According to PBEsol, Cuᵢ× in ordered PbS₀.₈Se₀.₂ in C2/m (cell size N_atoms = 30) has a computed gap between filled and empty levels of 0.000 eV. According to MS2, a nanosheet of VZrHfSe₆ has a density of states within about 0.4 eV of the Fermi level of 0.280 states/eV per atom, a spin polarisation near the Fermi level of 64.51 % and a largest spin moment on one atom of 1.362 μB. According to PBE, the Al₄CuIr(100) surface in I422 (9.1 Å slab) has a work function of 4.23 eV. At the PBEsol level, a sheet of Al3BN4 (remark: doubtful) shows a formation energy of -0.77 eV per atom. At the r2SCAN level, the ordered Ge₀.₅Si₀.₅O₂(001) surface in P2₁ (21.1 Å slab) shows a mean distance to the nearest neighbour of 1.646 Å, a distance between the film's outermost nuclei of 20.37 Å and a shortest distance between two atoms of 1.611 Å. According to HSE06, a (010)-oriented film of ordered Sr₀.₅Ca₀.₅H₂ (approximately 14 Å thick, indexed in the ordered unit cell, with Br on the outermost H sites) has an ionization potential of 6.47 eV. At the PBE level, BiBa₂SbS₆ in C2/m shows a formation energy of -0.93 eV per atom. At the r2SCAN level, RuAsP in Pmn2₁ shows a mean electron effective mass of 0.67 electron masses. According to PET-OMat-S+D3(BJ) (machine-learned potential), Cl(Se) (site 4 of 4) in ordered Hf₀.₅Zr₀.₅Se₂ in P-3m1 (substituted fraction x = 1/24) has a substitution energy of -0.78 eV. At the PBEsol level, the ordered Ga₀.₅Al₀.₅As(100) surface in Pmn2₁ (6.0 Å slab) shows an electron affinity of 4.99 eV. According to PBE, Si(As) (next to 4 Nb and 2 Ta) in Nb₅TaAs₃P₃ in Cm (Si doping level: 16.7%) has a density of states within about 0.4 eV of the Fermi level of 0.303 states/eV per atom. At the r2SCAN level, V(N)× (next to 3 Al and 1 Sc) in ordered Sc₀.₂₅In₀.₂₅Al₀.₅N in P3m1 (32-atom cell, chemical potentials of the pure elements) shows a formation energy of 5.05 eV. At the HSE06 level, the ordered Sc₀.₅In₀.₅N(010) surface in Pmmn (9.1 Å slab) shows an ionization potential of 4.66 eV. According to rev-vdW-DF2, ordered Sn₀.₅Ge₀.₅Te in Pmn2₁ has a volume of 30.0 Å³ per atom. At the PW91 level, B1 AgCl shows a volume of 22.0 Å³ per atom. As measured, it has a volume of 21.33 Å³/atom (diffraction). At the r2SCAN+D3(BJ) level, a nanosheet of α-MgCl₂ in R-3m (thickness of 2 layers) shows a cleavage energy of 0.21 J/m².